With hybrid DFT (HSE06), we obtain for orthorhombic Al₅Co (Pmmm) a volume per atom of 14.4 Å³/atom.
With r²SCAN+SOC, we obtain for tetragonal AsPdRu (P4/nmm) a density of states within about 0.2 eV of the Fermi energy of 1.127 states/eV per atom.
Calculations on ZrTaRu2 (P4/mmm) with DFT-PBEsol yield a ΔH_f of -0.46 eV atom⁻¹.
With DFT (r2SCAN), we obtain for L10 FeNi (P4/mmm) (+1.5% biaxial strain in the (110) plane) a magnetic moment per atom of 1.76 μB per atom. In the lab, unstrained Fe0.5Ni0.5 (alloy, Fm-3m) shows a saturation moment per atom of 1.69 μB (experimental value quoted from Swartzendruber et al.).
With MS-PBEl, we obtain for hexagonal Ga₂PTi₆ (P6̄2m) a volume per atom of 16.0 Å³/atom.
With DFT (r2SCAN), we obtain for Ca4BiSeSI (I-4m2) a ΔH_f of -1.79 eV atom⁻¹.
With DFT-PBEsol, we obtain for In2S2Te (I41md) a K_0 of 16 GPa.
Calculations on trigonal Pt₂Se₃Te (P3m1) (+1% uniaxial strain along [1-100]) with optPBE-vdW yield a volume per atom of 23.0 Å³/atom.
With DFT (r2SCAN), we obtain for trigonal InN₃Sc₂ (P3̄m1) (+1% uniaxial strain along [0001]) an energy difference ΔE with respect to the unstrained lattice of 1.249 meV atom⁻¹ and a uniaxial stress (tension positive) of 3.671 GPa.
Calculations on rhombohedral AlGaN₂ (R3m) (+1.2% biaxial strain in the (0001) plane) with CHGNet 0.3.0 (machine-learned potential) yield an energy difference ΔE with respect to the unstrained lattice of 3.193 meV atom⁻¹ and an average of the two in-plane principal stresses (tension taken as positive) of 3.640 GPa.
Calculations on Li2HfZn3 (P4/mmm) with hybrid DFT (HSE06) yield a volume per atom of 16.0 Å³/atom.
Calculations on trigonal BGaP₂ (P3m1) (+1.5% biaxial strain in the (0001) plane) with DFT-PBEsol yield an energy difference ΔE with respect to the unstrained lattice of 5.378 meV atom⁻¹ and an average of the two in-plane principal stresses (tension taken as positive) of 3.616 GPa.
With DFT-PBEsol, we obtain for Mg2Ge2PAs3 (C2) a Debye temperature from elastic constants of 298.6 K.
With DFT (r2SCAN), we obtain for SrMg2As2 (C2/m) a VRH shear modulus G of 40.01 GPa, an aggregate Young's modulus Y (VRH) of 95.77 GPa, a maximum zone-centre phonon frequency ω_max of the modelled cell of 321.1 1/cm, a Poisson's ratio (Voigt–Reuss–Hill average) of 0.197, a polycrystalline P-wave velocity of 5.282 km s⁻¹ and a polycrystalline transverse sound velocity of 3.245 km s⁻¹.
With DFT (r2SCAN), we obtain for CaAuAgSi2 (F222) a lattice parameter along the a axis of 6.049 Å, a unit-cell parameter b of 6.045 Å, a length of lattice vector c of 10.32 Å, a D_calc of 7.059 g/cc, an avg. NN distance r_NN of 2.593 Å and a mean bond length at the Si site for 5-fold coordination of 2.518 Å.
Calculations on tetragonal CN₂Ru₂Ti (I4/mmm) with LAK yield a density of states within about 0.2 eV of the Fermi energy of 0.972 states/eV per atom.